First-principles data

At the HSE06@PBE level, tetragonal AuAgF4 [#140] shows a calculated bandgap energy of 3.20 eV. At the DFT (LDA) level, β-H2CdO2 ((0001) biaxial strain, ε = -0.8%) shows a calculated bandgap energy of 1.60 eV. Experimentally, H2CdO2 (P-3m1) has a band gap of 4.45 eV (nanostructure, 40 nm, optical absorption). At the RPBE level, orthorhombic TiSiO4 [#65] shows a calculated bandgap energy of 1.15 eV. According to DFT-PBEsol, trigonal Ga3PAs2 [#156] has a calculated bandgap energy of 0.75 eV. According to DFT (LDA), monoclinic Zn5CdO6 [#8] ((100) biaxial strain, ε = +2.4%) has a calculated bandgap energy of 0.31 eV. According to GLLB-SC, Sc2GaAlO6 [Cm] (at 7.5 GPa) has a calculated bandgap energy of 7.14 eV. At the DFT-PBE level, tetragonal BiCdBaF [#129] shows a calculated bandgap energy of 0.20 eV. At the DFT (LDA) level, tetragonal W2SrBaO8 [#82] shows a calculated bandgap energy of 4.33 eV. According to DFT-r2SCAN, GaAlO3 [R32] (R32 order with 12% unlike pairs) has a calculated bandgap energy of 4.78 eV. Measurements on GaAlO3 (alloy, R-3c) find a band gap of 6.45 eV (film, XPS energy-loss onset). At the DFT-PBE level, orthorhombic NbTaP2 [#25] (+2% [010] uniaxial strain, lateral dimensions fixed) shows a calculated bandgap energy of 0.00 eV. At the WC level, hexagonal Ti2TaC2Si [#187] (+1.6% strain applied along the [11-20] axis) shows a calculated bandgap energy of 0.00 eV. At the DFT-HSE06 level, trigonal AlLiS2 [#156] ((0001) biaxial strain, ε = -1.5%) shows a calculated bandgap energy of 2.77 eV. At the DFT-HSE06 level, cubic In2MnO4 [#227] (+1.5% (001) biaxial strain, out-of-plane dimension fixed) shows a calculated bandgap energy of 2.09 eV. According to DFT-HSE06, wurtzite InAs [#186] (under an applied pressure of 0.5 GPa) has a calculated bandgap energy of 0.24 eV. Experiment gives InAs (wurtzite, P63mc) a band gap of 0.44 eV (nanostructure, 300 K, polarized photocurrent spectroscopy). At the DFT (LDA) level, tetragonal Al6Co [#139] shows a calculated bandgap energy of 0.00 eV. According to DFT-PBEsol, tetragonal Sn2RbPCl6 [#123] (+2.4% (100) biaxial strain, out-of-plane dimension fixed) has a calculated bandgap energy of 0.00 eV. At the DFT-PBE level, monoclinic GaSc2N3 [#12] (-3% strain applied along the [100] axis) shows a calculated bandgap energy of 0.87 eV. At the DFT-PBE level, Li2SrSnS4 [I-42m] shows a calculated bandgap energy of 2.50 eV. In the lab, it shows a band gap of 3.1 eV (powder, optical absorption edge). According to GLLB-SC, 8H-ZnS ((0001) biaxial strain, ε = -4.5%) has a calculated bandgap energy of 3.60 eV. Experimentally, unstrained ZnS (8H, P63mc) has a band gap of 3.83 eV. At the DFT-PBEsol level, trigonal CdBeO2 [#156] (at the lattice parameters of BeZnO2) shows a calculated bandgap energy of 1.10 eV. At the DFT-HSE06 level, a nanosheet of GeBi2Te4 shows a calculated bandgap energy of 1.37 eV. At the DFT-PBEsol level, wurtzite AlN [P63mc] (-2.4% biaxial strain in the (10-10) plane, other dimensions held) shows a calculated bandgap energy of 4.44 eV. Experimentally, unstrained AlN (wurtzite, P63mc) has a band gap of 6.2 eV (298 K). At the SCAN level, monoclinic Ti3HfO8 [#12] shows a calculated bandgap energy of 2.37 eV. According to LAK, tetragonal Zr2CaBaO6 [#123] (at the lattice parameters of BaSrZr2O6) has a calculated bandgap energy of 3.94 eV. At the DFT-PBEsol level, tetragonal In2ZnSe4 [#121] (at the lattice parameters of CdIn2Se4) shows a calculated bandgap energy of 0.70 eV. In experiments on In2ZnSe4 (I-42m), the band gap is 2.0 eV (film, 295 K, optical absorption). At the DFT-PBE level, Hf3ZrO8 [P-42m] (+2% biaxial strain in the (001) plane) shows a calculated bandgap energy of 4.06 eV. At the DFT (LDA) level, tetragonal InScY2N4 [#99] shows a calculated bandgap energy of 0.23 eV. At the GW (G0W0@PBE) level, B1 LiCl ((110) biaxial strain, ε = +0.8%) shows a calculated bandgap energy of 9.08 eV. Experimentally, unstrained LiCl (rock-salt, Fm-3m) has a band gap of 9.5 eV (approximate). At the DFT-r2SCAN level, Ti4CN3 [Pm-3m] (at 5 GPa) shows a calculated bandgap energy of 0.00 eV. According to PW91, ScB2P3 [Cmcm] (on the lattice of AlB2P3) (remark: doubtful: the gap is so narrow that the bands may be crossed or inverted) has a calculated bandgap energy of 0.09 eV. At the DFT-r2SCAN level, tetragonal VHfN2 [#123] (-3.6% strain applied along the [100] axis) (remark: not the ground state) shows a calculated bandgap energy of 0.00 eV. According to DFT-PBE, rhombohedral NbNaO3 [#161] (+0.75% strain applied along the [0001] axis) has a calculated bandgap energy of 2.90 eV. Experiment gives unstrained NbNaO3 (Pbcm) a band gap of 3.4 eV (approximate typical value).